At the LDA level, Co2AgCuAl6 [P3m1, No. 156] (at a pressure of 12 GPa) shows a DOS within ~0.2 eV of E_F of 0.336 states/eV per atom.
According to r2SCAN, MoNi4 [I4/m, No. 87] (+1% (110) biaxial strain) has a DOS within ~0.2 eV of E_F of 1.000 states/eV per atom, an E_strained − E_unstrained of 2.277 meV per atom and an average in-plane stress (tensile positive) of 3.295 GPa.
According to optB88-vdW, In3GaAsSb3 [Pm, No. 6] (remark: doubtful: it includes the strain energy of another functional's geometry) has a heat of formation of -0.13 eV atom⁻¹.
At the HSE06 level, In2Al4As5Sb [P3m1, No. 156] (+1% (0001) biaxial strain) shows a relative change in the (0001) interplanar spacing of -0.457 %.
At the r2SCAN level, AlSiO3 [P-31m, No. 162] (+1% (0001) biaxial strain) (remark: doubtful: two programs disagree under PBEsol) shows a CBM effective mass of 1.18 m_0.
At the r2SCAN level, W5Te8 [C2/m, No. 12] (uniaxial strain ε = -0.75% along [001]) shows a volume per atom of 24.0 A^3/atom.
According to PET-OMat-S+D3(BJ) (machine-learned potential), Hf4Ni4TlInSb2 [I-4, No. 82] has a heat of formation of -0.52 eV atom⁻¹.
According to r2SCAN, Ag3CuBr8 [R-3m, No. 166] has a volume per atom of 25.5 A^3/atom.
Experimentally, Ti3O5 (C2/c) has a = 10.115, b = 5.074, c = 7.182 Å (on the paper's own axes). Experimentally, unstrained Ti3O5 (γ, monoclinic, C2/c) has a density of 4.35 g/cm³ (X-ray density). According to r2SCAN, γ-trititanium pentoxide [C2/c, No. 15] (uniaxial strain ε = -3.6% along [100]) has an a of 9.740 Å, a b of 5.097 Å, a unit-cell parameter c of 7.230 Å, a crystal density of 4.424 g/cm^3, a mean NN distance of 1.945 Å and a min. Ti–1NN distance of 1.884 Å.
According to BEEF-vdW, CsYMnCl6 [P-31m, No. 162] has a CBM effective mass of 3.16 m_0.
At the HSE06 level, SnC2N2Te2 [P-1] shows a theoretical energy band gap of 2.29 eV.
At the HSE06 level, Mg6SnO8 [Fm-3m, No. 225] (remark: doubtful: the pseudopotential, basis or grid may have caused an error) shows a CBM effective mass of 0.35 m_0.
At the PBEsol level, NaCuPS4 [I-4, No. 82] shows a volume per atom of 22.4 A^3/atom.
At the HSE06 level, NpSe [Pm-3m] (remark: doubtful; without LO-TO splitting) shows a highest optical phonon frequency at Γ of 132 cm⁻¹.
As measured, Mn3Pd5 (orthorhombic, Cmmm) has an ordered moment of 3.4 μB (powder, for Mn, other of two inequivalent Mn sites, neutron diffraction). At the revTPSS level, Mn3Pd5 [P4/mmm, No. 123] (FM) shows a DOS within ~0.4 eV of E_F of 0.478 states/eV per atom, a spin polarisation of the electronic states near the Fermi level of -14.61 % and a maximum spin magnetic moment on a single atom of 4.001 μB.
At the mTASK level, C2H6Zn [P21/c, No. 14] shows a CBM effective mass of 1.28 m_0.
At the PBEsol level, Mg3Nb2S8 [C2/m, No. 12] shows a volume per atom of 21.6 A^3/atom.
At the rev-vdW-DF2 level, ZrSn2PtS8 [P3m1, No. 156] shows a heat of formation of -0.80 eV atom⁻¹.
According to r2SCAN+rVV10, ZrNbSe2Te2 [P-3m1] has a DOS within ~0.2 eV of E_F of 0.602 states/eV per atom.
Experimentally, unstrained YN (Fm-3m) has a band gap of 1.5 eV. At the QSGW level, B1 yttrium mononitride (under biaxial strain of +1.6% in the (110) plane, other dimensions fixed) shows a theoretical energy band gap of 1.40 eV.
According to WC, Ba2ZnO3 [P-3m1, No. 164] has a CBM effective mass of 0.35 m_0.
According to PBEsol+DMFT, Mg7MnO8 [P4/mmm, No. 123] (uniaxial strain ε = +1% along [110]) has a maximum long-time d-shell magnetic moment in the paramagnetic phase of 4.818 μB and a largest equal-time local magnetic moment of any d shell of 4.836 μB.
According to PBEsol, Nb4W2Mo3 [P-3m1] (remark: doubtful) has a DOS within ~0.2 eV of E_F of 0.554 states/eV per atom.
At the SevenNet-l3i5 (machine-learned potential) level, HfZrSi2O8 [Pm] shows a heat of formation of -2.94 eV atom⁻¹.